We ran PET-OMat-S (machine-learned potential) on monoclinic CuAuAgZn$_4$ in P2/m, no. 10 and found that its volume is 16.2 Å³/atom.
We ran GGA-PBEsol on tetragonal Au$_4$Ag$_5$ in I4/mmm, no. 139 and found that its volume is 16.9 Å³/atom.
We ran r²SCAN on Ag2DyIn in No. 225 and found that its volume is 21.2 Å³/atom. As measured, Ag2DyIn (Fm-3m) has a volume of 20.62 Å³/atom (diffraction).
We ran PET-OMAD-S (machine-learned potential) on monoclinic Be$_2$Cd$_2$Sn$_3$PbAs$_8$ in C2, no. 5 and found that its volume is 25.1 Å³/atom.
When orthorhombic In$_3$Ga$_2$P$_5$ in Imm2, no. 44 is calculated with GGA-PBEsol, the volume is 23.1 Å³/atom.
When triclinic Ni$_2$Nb$_4$S$_8$Te$_3$Se in P1, no. 1 is calculated with r2SCAN+D3(BJ), the volume is 20.9 Å³/atom.
We ran r2SCAN+rVV10 on tetragonal Ta$_4$RhSn in I422, no. 97 and found that its volume is 18.0 Å³/atom.
We ran HSE on CuBi3O6 in P2/m and found that its volume is 14.6 Å³/atom.
We ran SevenNet-0 (machine-learned potential) on triclinic Rb$_5$K$_3$Th$_2$Se$_8$ in P1, no. 1 and found that its volume is 40.0 Å³/atom.
When rhombohedral Rb$_5$AgAs$_2$ in R-3m, no. 166 is calculated with r²SCAN, the volume is 36.3 Å³/atom.
We ran GGA-PBEsol on monoclinic CdHg$_2$Se$_3$ in Cc, no. 9 and found that its volume is 28.7 Å³/atom.
When tetragonal In$_3$GaN$_4$ in I-42m, no. 121 is calculated with GGA-PBEsol, the volume is 14.4 Å³/atom.
We ran SG4 on Ag2TeSeS in Cm and found that its volume is 24.1 Å³/atom.
We ran PET-OMAD-S (machine-learned potential) on tetragonal HfTi$_3$Pt$_{18}$In$_2$ in I4mm, no. 107 and found that its volume is 15.3 Å³/atom.
We ran HSE on monoclinic ScHOSe in P2$_1$/m, no. 11 and found that its volume is 14.3 Å³/atom.
We ran PET-MAD-S 1.6 (machine-learned potential) on triclinic Tl$_4$SSe in P-1, no. 2 and found that its volume is 32.0 Å³/atom.
When PbSn2TeSe2 in I4/mmm is calculated with MACE-MPA-0 (machine-learned potential), the volume is 30.5 Å³/atom.
We ran PET-OMat-S (machine-learned potential) on Ba4MgAgSn4 in Cm and found that its volume is 35.2 Å³/atom.
When monoclinic TaWSi$_2$C$_4$ in Cm, no. 8 is calculated with PET-MAD-S 1.6 (machine-learned potential), the volume is 11.8 Å³/atom.
When Sr3MgIn2 in P4/mmm is calculated with PET-OMat-S (machine-learned potential) (remark: doubtful: it relaxed to a cell whose proportions differ from the given one's by over 8%), the volume is 34.8 Å³/atom.
When YSeF in P4/nmm is calculated with r2SCAN+D3(BJ)-ATM, the volume is 17.5 Å³/atom. When YSeF (Pnma) is measured, the volume is 21.28 Å³/atom (diffraction).
When rhombohedral La$_2$CoIr$_3$ in R-3m, no. 166 is calculated with r2SCAN+rVV10, the volume is 18.0 Å³/atom.
When monoclinic NbVB$_2$ in Pm, no. 6 is calculated with r²SCAN, the volume is 10.3 Å³/atom.
We ran GGA-PBEsol on orthorhombic TiV$_3$O$_8$ in C222, no. 21 and found that its volume is 10.8 Å³/atom.
We ran r²SCAN on hexagonal Ti$_2$NSb in P6$_3$/mmc, no. 194 and found that its volume is 14.5 Å³/atom.
When ZrTiVN4 in Cmc21 is calculated with PET-OMat-S (machine-learned potential), the volume is 10.2 Å³/atom.
When ZnHg2Se3 in Cm is calculated with GGA-PBEsol, the volume is 26.6 Å³/atom.
We ran GGA-PBEsol on tetragonal WCr in P4/nmm, no. 129 and found that its volume is 13.6 Å³/atom.
We ran r²SCAN on monoclinic LaO$_2$ in C2/m, no. 12 and found that its volume is 15.5 Å³/atom.
When V2Mo13 in P-1 is calculated with PET-OMAD-S (machine-learned potential), the volume is 15.0 Å³/atom.
When orthorhombic HfMoZr$_6$O$_{16}$ in I222, no. 23 is calculated with SevenNet-l3i5 (machine-learned potential), the volume is 14.7 Å³/atom.
When monoclinic YScSe$_2$O$_6$F$_2$ in Pm, no. 6 is calculated with GGA-PBEsol, the volume is 15.3 Å³/atom.